First-principles data

TASK run on tetragonal InAlS₂ [I4̄2d] finished: me* = 0.44 m₀
r2SCAN meta-GGA run on hexagonal La₃CuZrS₇ [P6₃], -1.2% (101̄0) biaxial strain finished: me* = 0.77 m₀
DFT-LDA run on tetragonal Sr₃CaS₄ [P4/mmm] (remark: doubtful) finished: me* = 0.38 m₀
DFT (PBEsol) run on γ-tellurium dioxide [P2₁2₁2₁], -1% axial strain in the [001] direction finished: me* = 0.60 m₀
MS0 run on SrTa2O6 [P-31m], +2.4% biaxial strain in the (10-10) plane (remark: doubtful) finished: me* = 1.76 m₀
vdW-DF-cx run on orthorhombic Tl₂PdF₃Br [Amm2], under +6.75% shear between [001] and [100] finished: me* = 0.93 m₀
vdW-DF-C09 run on AgCN [R3m] finished: me* = 0.54 m₀
SCAN+rVV10 run on monoclinic C₅RuSe₅ [C2/c] finished: me* = 3.06 m₀
DFT (PBEsol) run on rhombohedral CsIO₃ (cesium iodate) [R3m] (remark: doubtful: two programs disagree under PBEsol) finished: me* = 0.52 m₀
r2SCAN+D3(BJ) run on monoclinic PbRuO₃ [P2₁/m], under an applied pressure of 2 GPa (remark: doubtful) finished: me* = 2.88 m₀
r2SCAN meta-GGA run on monoclinic Rb₄CuAu₃O₈ [Cm], under an applied pressure of 2 GPa finished: me* = 2.29 m₀
PBEsol+D3 run on chalcopyrite magnesium silicon phosphide [I4̄2d], +1% axial strain in the [100] direction finished: me* = 0.33 m₀
HSE06 hybrid DFT run on monoclinic InGa₅P₂As₄ [Pm], +2.4% (001) biaxial strain finished: me* = 0.06 m₀
rVV10 run on monoclinic C₄MnNS₅ [C2/c], under an applied pressure of 2 GPa finished: me* = 2.02 m₀
r2SCAN meta-GGA run on TiSiO4 [I41/a] (remark: doubtful) finished: me* = 3.52 m₀
DFT (PBEsol) run on monoclinic AlBiO₃ [C2/m], +1% (001) biaxial strain finished: me* = 0.76 m₀
DFT (PBEsol) run on monoclinic Sr₂PbO₄ (strontium orthoplumbate) [P2₁/c] finished: me* = 0.40 m₀
DFT (PBEsol) run on orthorhombic Pb₄GaTaO₈ [Cmmm], under an applied pressure of 4 GPa finished: me* = 0.32 m₀
HSE06+D3 run on CdI2-type silicon disulfide [P3̄m1], under an applied pressure of 4 GPa finished: me* = 0.34 m₀
r2SCAN+rVV10 run on monoclinic TiPtS₃Se [Pm] (remark: doubtful) finished: me* = 0.60 m₀
r2SCAN meta-GGA run on orthorhombic Hf₃ZrO₈ [Cmmm] (remark: doubtful) finished: me* = 1.00 m₀
AK13 run on tetragonal ZrGeO₄ (zirconium germanate) [P4/nbm], +2% (001) biaxial strain (remark: doubtful) finished: me* = 2.54 m₀
r2SCAN+D3(BJ) run on monoclinic C₆Cl₄S₄ [P2₁/c], +2.4% axial strain in the [001] direction finished: me* = 1.39 m₀
HSE06+D3 run on C16H11N3 [P-1], at 4 GPa (remark: doubtful) finished: me* = 3.61 m₀
vdW-DF-cx run on tetragonal F (fluorine) [I4/m], under an applied pressure of 2 GPa finished: me* = 2.88 m₀
DFT (PBEsol) run on rhombohedral BeHgZn₂Se₄ [R3m] finished: me* = 0.06 m₀
r2SCAN meta-GGA run on tetragonal SnSe (tin selenide) [I4/m], -0.8% (001) biaxial strain finished: me* = 0.47 m₀
DFT (PBEsol) run on trigonal BaRhO₆I [P312], under an applied pressure of 10 GPa (remark: doubtful: two programs disagree under PBEsol) finished: me* = 1.45 m₀
mBEEF run on BaSrMgGa2P4 [Cm] finished: me* = 0.34 m₀
GFN1-xTB (tight binding) run on 3R-molybdenum diselenide, +2% axial strain in the [0001] direction (remark: doubtful: it relaxed to a cell whose proportions differ from the given one's by over 8%) finished: me* = 0.94 m₀; vs observed: MoSe2 (1H monolayer, P63/mmc): electron mass 0.8 m_e (monolayer, temperature dependence of Shubnikov-de Haas oscillation amplitude)
r2SCAN meta-GGA run on monoclinic IrAuS₄ [P2/m] (remark: doubtful) finished: me* = 0.47 m₀
DFT (PBEsol) run on PbFCl-type lanthanum fluorosulfide, +1% (001) biaxial strain finished: me* = 0.45 m₀